Compound	Symmetry	Case	lab value	Functional	Remark	Result
NaScSe2O6	Pnma	-	optical gap = 5.5 eV (298 K, UV-vis diffuse reflectance)	hybrid DFT (HSE06)	-	calculated widest gap near the Fermi level 5.359 eV; calculated gap between filled and empty levels 5.359 eV
Be4CuZn	F-43m	-	-	DFT-PBEsol	-	density of states within about 0.4 eV of the Fermi level 0.149 states/eV per atom
WTaCuAl5	P4/mmm	Ag on the Cu site (Ag_Cu), 1 of 4 replaced	-	DFT-PBE	-	substitution energy 0.93 eV
Ga5PAs4	R3m	-	-	DFT (LDA)	doubtful: it includes the strain energy of another functional's geometry	formation energy -0.34 eV/atom
Au2CuSn	P4mm	-	-	PET-OMAD-S (machine-learned potential)	-	formation energy -0.03 eV/atom
gamma-CuBr	F-43m	-	band gap = 3.08 eV (direct)	PBE0	-	calculated band gap 2.29 eV
full-Heusler CrCo2Si	-	-	-	DFT-PBEsol	-	density of states within about 0.4 eV of the Fermi level 0.709 states/eV per atom; spin polarisation near the Fermi level 75.19 %; largest spin moment on one atom 1.866 μB
HfNiSi2	Pmn21	-	-	SevenNet-0 (machine-learned potential)	-	formation energy -0.60 eV/atom
HfZr2VN4	Cmmm	-	-	hybrid DFT (HSE06)	-	calculated band gap 0.00 eV
Cd2Sn2GeO8	P-1	-	-	DFT (r2SCAN)	-	lattice constant a 3.148 Å; lattice constant b 7.156 Å; lattice constant c 8.292 Å
AlBN2(11-20)	P3m1	film thickness 4.3 Å	-	DFT-PBEsol	-	ionization potential 4.98 eV
Ge4SiC	P3m1	neutral C vacancy (V_C), 24-atom simulation cell	-	DFT-PBE	-	density of states within about 0.4 eV of the Fermi level 0.190 states/eV per atom
In2PAs(110)	I-42d	film thickness 17.2 Å	-	DFT-PBEsol	-	calculated band gap 0.52 eV
Mg2SSe(11-20)	R-3m	film thickness 5.6 Å	-	MACE-MPA-0 (machine-learned potential)	-	surface energy 0.77 J/m2
wulfenite (lead molybdate)	I41/a	(001) slab, film thickness 9.0 Å	-	HSE06@PBE	-	calculated band gap 3.76 eV
alpha-germanium selenide	Pnma	atomically thin sheet, 2-layer	GeSe (Pnma): electron affinity = 4.27 eV (ionisation energy less the band gap)	DFT (r2SCAN)	-	electron affinity 3.47 eV
Sn4S7Se	Cm	atomically thin sheet, 1 monolayer	-	PBE+D3	doubtful: it includes the strain energy of another functional's geometry	formation energy -0.32 eV/atom
wurtzite gallium phosphide(10-10)	P63mc	film thickness 13.4 Å	-	DFT-PBE	-	mean distance to the nearest neighbour 2.349 Å; distance between the film's outermost nuclei 11.64 Å; shortest distance between two atoms 2.271 Å
alumotantite (aluminum tantalate)	-	-	a = 4.473, b = 11.308, c = 4.775 Å (diffraction, on the paper's own axes)	DFT (r2SCAN)	-	lattice constant a 4.475 Å; lattice constant b 11.30 Å; lattice constant c 4.758 Å
W5S6Se4	Cm	atomically thin sheet, 2-layer	-	PBE+D3(BJ)	doubtful	electron effective mass 0.65 m_e
Sc2In	P63/mmc	(10-10) surface, 12.9 Å film	-	DFT (LDA)	doubtful: it includes the strain energy of another functional's geometry	surface energy 1.53 J/m2
LiPSe2	Cc	neutral Se vacancy (V_Se) (2-fold site), +2.4% biaxial epitaxial strain on (100) (ordered-phase indexing), 32-atom simulation cell	-	DFT-PBE	-	mean outward shift of the defect site's first shell of neighbours -0.607 Å; largest shift of a host atom 1.377 Å
AuSb2	Pa-3	-	a = 6.65 Å (C2 (pyrite type), diffraction)	DFT (r2SCAN)	-	lattice constant a 6.730 Å
Ga2AlP2Sb	P3m1	(11-20) surface, 6.1 Å film	-	DFT-PBE	-	ionization potential 5.14 eV